formula  symmetry  case  functional  remark  result  lab value
AgCdGaTe3  Cm  -  HSE  -  valence-band Nv*K* at the HSE06 level 1.3; mh* in the lightest direction (HSE06) 0.13 m_e; mh* in the heaviest direction (HSE06) 1.93 m_e; minimum vertical separation between the two highest valence bands near the VBM (HSE06) 0.23 eV; assured valence-band Fermi surface complexity factor Nv*K* from HSE06 1.3; assured DOS mass md* for holes from HSE06 0.36 m_e  -
Hf3ZrC4  Pm-3m  -  r²SCAN  -  shear modulus G 189 GPa; elastic modulus 449 GPa  -
(001) triclinic CaMg₈Hg₃S₁₂ surface  P1  -  r²SCAN  -  surface energy 0.48 J m⁻²  -
sulvanite-type copper vanadium selenide  -  -  r2SCAN+rVV10  -  incompressibility 43 GPa  -
trigonal niobium subcarbide (Nb₂C)  P3̄m1  dilute-limit Al incorporation  r²SCAN  -  ΔH_sol(Al) 1.06 eV; enthalpy of solution of Al at saturation 1.73 eV; ΔV_rel(Al) -2.4 Å3  -
orthorhombic AgCu₂AsS₄  Pmn2₁  -  r²SCAN  -  D_calc 4.67 g/cc; energy relative to the most stable decomposition products 21 meV per atom; cohesive energy 3.41 eV atom⁻¹  -
Cd8Zn8Te12Se3S  C2  -  HSEsol  -  V/N 29.0 Å³/atom  -
orthorhombic Pd₅Al₃  Pbam  -  r²SCAN  -  V/N 14.3 Å³/atom  -
(120) monoclinic ordered GeTe₀.₇₅S₀.₂₅ surface  P2/c  -  r2SCAN+rVV10  -  surface energy 0.35 J m⁻²  -
(101̄3) hexagonal Th₂NiP₂ surface  P6₃/mmc  nonmagnetic calculation  r²SCAN  -  surface energy 1.46 J m⁻²  -
triclinic ordered Sn₀.₈₇₅Ge₀.₁₂₅O₅S  P1̄  -  r2SCANh  -  V/N 12.8 Å³/atom  -
monoclinic titanium(III) oxyfluoride (TiOF)  P2₁/c  -  r²SCAN  the magnetic order is undecided  maximum local moment m_max 0.68 Bohr magnetons; net magnetization 0.34 T; modulus of the electron spin polarization P(EF) 100 %; energy of the lowest non-ferromagnetic order relative to the ferromagnetic state 2 meV per magnetic atom  -
(11̄0) triclinic Hg₇AuIn₃₂Se₂₄ surface  P1  -  r2SCAN+rVV10  -  surface energy 0.45 J m⁻²  -
triclinic CuNb₈Mo₃O₃₀(O₂)  P1  -  r²SCAN  -  D_calc 4.35 g/cc; energy relative to the most stable decomposition products 100 meV per atom; cohesive energy 6.06 eV atom⁻¹  -
(0001) rhombohedral Y₄SeS₂ surface  R3̄m  -  r²SCAN  -  surface energy 1.04 J m⁻²  -
(061) orthorhombic Ca₂Cu₂Ag surface  Cmmm  -  r²SCAN  -  WF 3.05 eV  -
rhombohedral zinc silicofluoride (ZnSiF₆)  R3̄  -  r2SCAN+rVV10  -  D_calc 4.05 g/cc; energy relative to the most stable decomposition products -47 meV per atom; cohesive energy 4.63 eV atom⁻¹  -
rhombohedral Sc₃AlO₆  R3̄  -  HSE  -  calculated band-gap energy 6.29 eV  -
double perovskite Ca₂MgIrO₆  -  -  r²SCAN  -  D_calc 5.69 g/cc; energy relative to the most stable decomposition products -43 meV per atom; cohesive energy 5.32 eV atom⁻¹  -
tetragonal Rb₂NiO₂  I4/mmm  -  r2SCAN+U  -  magnetic moment 0.00 μB per atom  -
tetragonal TaNb₈  I4/mmm  -  r²SCAN  -  shear modulus G 30 GPa; elastic modulus 84 GPa  -
orthorhombic ScGeSi  Cmcm  -  r²SCAN  -  V/N 17.7 Å³/atom  -
tetragonal SrTiN₂  P4/nmm  -  HSE  -  calculated band-gap energy 1.99 eV  band gap 1.63 eV (polycrystal, optical absorption edge)
monoclinic PbZrO₄  P2/c  -  r2SCAN+rVV10  -  D_calc 7.72 g/cc; energy relative to the most stable decomposition products 39 meV per atom; cohesive energy 5.79 eV atom⁻¹  -
monoclinic Zr₅N₂  C2/c  -  a learned potential, on slabs that it relaxed and DFT didn't  -  ⟨γ⟩_Wulff (MLIP-relaxed slabs, not DFT-relaxed) 2.24 J m⁻²; relative area of the predominant {hkl} family on the equilibrium crystal shape (ECS), from MLIP-optimized slabs without DFT reoptimization 19 %; equilibrium crystal shape (ECS) flatness (slabs relaxed by ML potential, not DFT) 1.01; equilibrium morphology elongation (slabs optimised with an ML potential, not with DFT) 1.09; equilibrium morphology sphericity (slabs optimised by ML potential, not by DFT) 0.96  -
triclinic Ag₈Al₇BO₁₆  P1  -  r2SCANh  -  calculated SOC-corrected band gap 2.09 eV; D_calc 5.61 g/cc; energy relative to the most stable decomposition products 73 meV per atom  -
(112) stannite CZGS surface  I4̄2m  -  r2SCAN+rVV10  may be polar  surface energy 0.74 J m⁻²  -
3R-AgScO₂  -  -  r²SCAN  -  D_calc 5.57 g/cc; energy relative to the most stable decomposition products -32 meV per atom; cohesive energy 5.64 eV atom⁻¹  -
hexagonal MgPdCd  P6₃/mmc  -  r²SCAN  -  V/N 17.4 Å³/atom  -
tetragonal ordered ZnSn₀.₅Si₀.₅P₂  I4̄  -  HSE  -  calculated band-gap energy 1.95 eV  -
orthorhombic strontium thioindate (SrIn₂S₄)  Imma  -  r²SCAN  -  donor level depth EC − ED (hydrogenic model) 8.1 meV; donor Bohr radius 54.0 angstrom; static permittivity εs in the screened Coulomb potential of a point charge 16.4  -
Cu2HgSnTeS3  Cm  -  HSE  -  heat of formation -0.35 eV atom⁻¹  -